{"compound": "GeAsTe", "space_group": "No. 12", "method": "rev-vdW-DF2", "D_calc [g/cm3]": 5.54, "energy above the convex hull of competing phases [meV atom⁻¹]": 96, "electronic density of states at the Fermi level N(EF) [per eV per atom]": 0.29}
{"compound": "BiIn4Se3", "space_group": "No. 139", "method": "r²SCAN+rVV10", "D_calc [g/cm3]": 7.19, "energy above the convex hull of competing phases [meV atom⁻¹]": 66, "crystal binding energy relative to isolated atoms [eV/atom]": 3.09, "electronic density of states at the Fermi level N(EF) [per eV per atom]": 0.34}
{"compound": "CsSrI3", "space_group": "No. 63", "method": "an optimally tuned hybrid (PBE-based)", "optimally tuned αSR [%]": 51.7, "position variance ⟨r²⟩ − ⟨r⟩² of the tuning Wannier function [Å²]": 2.57}
{"compound": "Y3GaO6", "space_group": "No. 148", "system": "no spin", "method": "DFT (r2SCAN)", "shear modulus μ [GPa]": 64, "E [GPa]": 169}
{"compound": "ScIn2Cl5", "space_group": "Pnma", "method": "r²SCAN+rVV10, averaged at 300 K", "⟨mh*⟩ [m_e]": 2.50}
{"compound": "MnVSbO6", "space_group": "No. 60", "method": "r²SCAN+U", "minimum optical vibrational frequency [cm⁻¹]": 52}
{"compound": "BaSe3", "space_group": "P-421m", "method": "DD-RSH-CAM with spin-orbit coupling", "calculated band gap Eg [eV]": 2.1, "measured": "band gap = 1.6 eV (powder, optical absorption edge)"}
{"compound": "CeV2O5", "space_group": "No. 55", "method": "DFT (r2SCAN)", "formation enthalpy [eV/atom]": -3.1}
{"compound": "CdZnSn2As4 (110) surface", "space_group": "No. 82", "method": "r²SCAN+rVV10", "surface energy γ [J m-2]": 0.7}
{"compound": "SrSn3Se4", "space_group": "Pm", "method": "a photodiode's simulation (drift-diffusion, with HSE06's gap and carriers and r²SCAN+rVV10's spectrum)", "bandwidth (BW) as a photodiode [GHz]": 6.26, "bandwidth × quantum efficiency [GHz]": 6.20, "saturation photocurrent density [A/cm²]": 1332.3, "QE (λ = 980 nm) [%]": 99}
{"compound": "Li6MgSn2", "space_group": "No. 58", "method": "DFT (r2SCAN)", "charge-current spin polarization Pj (majority spin positive) [%]": 0.00, "smallest principal plasma frequency [eV]": 2.44, "plasma frequency maximized over polarization directions [eV]": 3.20, "ρ0λ [10⁻¹⁶ Ω m²]": 43.6, "best-axis resistivity scaling figure of merit ρ0 × λ [10⁻¹⁶ Ω m²]": 32.8, "ρλ figure of merit along the least favorable axis [10⁻¹⁶ Ω m²]": 60.0}
{"compound": "Ba2AuIn5", "space_group": "No. 38", "method": "r²SCAN with the coupling to phonons", "electronic heat capacity coefficient γel (r2SCAN functional) [mJ/(mol K²)]": 10.57}